BaSrZn (F-43m) by GGA-PBEsol => intrinsic resistivity at 300 K 102 μΩ·cm
Al2Ba2CdO6 (C2/m) by HISS (remark: doubtful) => hole effective mass (harmonic mean over directions) 1.339 m_e
zinc silicate (Zn2SiO4) (Cmmm) by SevenNet-0 (machine-learned potential) => average volume per atom 10 Å3/atom; vs experimental value: Zn2SiO4 (R-3): volume = 12.46 Å³/atom (diffraction)
Hf5O6Zr (P-6), sheared by +3% between the [1-100] and [0001] axes by HISS (remark: doubtful) => calculated Eg 0.3 eV
Bi2In2OS5 (P1), -2.25% biaxial strain parallel to (010), zero out-of-plane strain by HSE => calculated direct gap Eg,dir 2.497 eV
O4SiSn (Pmn21) by DD-RSH-CAM => calculated direct gap Eg,dir 5.699 eV
F6Fr2InNa (Fm-3m) by RS-DDH+SOC => calculated Eg 8.9 eV
N2O2Pt (R-3m), pressure: 2 GPa by r2SCAN+D3(BJ) (remark: without LO-TO splitting) => maximum zone-center phonon frequency (no LO-TO splitting) 2424 cm-1
Be4Cd3Se8Zn (P1) by HSE (remark: doubtful: it includes the strain energy of another functional's geometry) => E_mix (ref. BeZnSe2 and BeCdSe2, both Pna21) 5.280 meV/atom
K5AuSb2 (R-3m) by MACE-MPA-0+D3(BJ) (machine-learned potential) => ΔHf -0.5 eV per atom
tetraphosphorus pentasulfide (P4S5) (P21) by r2SCAN+D3(BJ) => average volume per atom 24 Å3/atom; vs experimental value: P4S5 (P21/m): volume = 23.20 Å³/atom (diffraction)
La2AgAuIn2Ga4 (C2) by rev-vdW-DF2 => N(E) within ~0.4 eV of EF 0.339 states/eV per atom
Cd3Co2Ni (P4/mmm), with the lattice vectors of NiCo2Al3 by GGA-PBEsol => N(E) within ~0.2 eV of EF 0.955 states/eV per atom, spin polarisation near the Fermi level -38.18 %, highest spin magnetic moment among all atomic sites 0.219 μ_B
CZTSe (Cu2ZnSnSe4) (I-42m), under biaxial strain of -1% in the (110) plane by r²SCAN => length of lattice vector a 5.685 angstrom, lattice parameter c 11.30 angstrom, density 5.701 g/cc, ⟨dNN⟩ 2.427 angstrom, shortest Zn–neighbor distance in the first coordination shell 2.458 angstrom, distance from zinc to the furthest atom in its first coordination sphere 2.468 angstrom; vs experimental value: unstrained Cu2ZnSnSe4 (stannite, I-42m): density = 5.67 g/cm³ (298 K); unstrained Cu2ZnSnSe4 (I-42m): a = 5.688, c = 11.338 Å (diffraction)
Hg2Mg2S3Te (Cmmm) by r²SCAN => N(E) within ~0.2 eV of EF 0.181 states/eV per atom, Voigt–Reuss–Hill shear modulus 29.58 GPa, Young's modulus E in the Hill approximation 77.69 GPa, Poisson's ratio from the Hill-averaged bulk and shear moduli 0.313, longitudinal sound velocity vl (polycrystalline) 4.112 km/s, transverse sound velocity vt of the polycrystalline aggregate 2.144 km/s
ditungsten nitride (W2N) (P63/mmc) by WC => N(E) within ~0.2 eV of EF 0.632 states/eV per atom
Sc2TeS (P63/mmc), -3.6% biaxial strain in the (0001) plane by r²SCAN => length of lattice vector a 3.713 angstrom, lattice parameter c 13.48 angstrom, density 5.149 g/cc, ⟨dNN⟩ 2.644 angstrom, shortest Sc–neighbor distance in the first coordination shell 2.551 angstrom, distance from scandium to the furthest atom in its first coordination sphere 2.551 angstrom
CuAgCdSiS2Te2 (C2) by r²SCAN => ΔHf -0.4 eV per atom
Ag4P2Sr (R-3m) by r²SCAN (remark: without LO-TO splitting) => maximum zone-center phonon frequency (no LO-TO splitting) 235 cm-1
brownmillerite In2O5Sr2, [001] axis strained uniaxially by -1% by r²SCAN => static k value 13
F6InRbSn (P1) by WC (remark: doubtful: it includes the strain energy of another functional's geometry) => ΔHf -2.5 eV per atom
L21 AlCu2Ti, under biaxial strain of +2% in the (110) plane by PET-OMAD-S (machine-learned potential) (remark: without LO-TO splitting) => maximum zone-center phonon frequency (no LO-TO splitting) 290 cm-1
Cu2Ir (C2/m) by optB88-vdW => average volume per atom 13 Å3/atom
BiLiRb2 (Cmcm) by PET-OMat-S (machine-learned potential) => average volume per atom 43 Å3/atom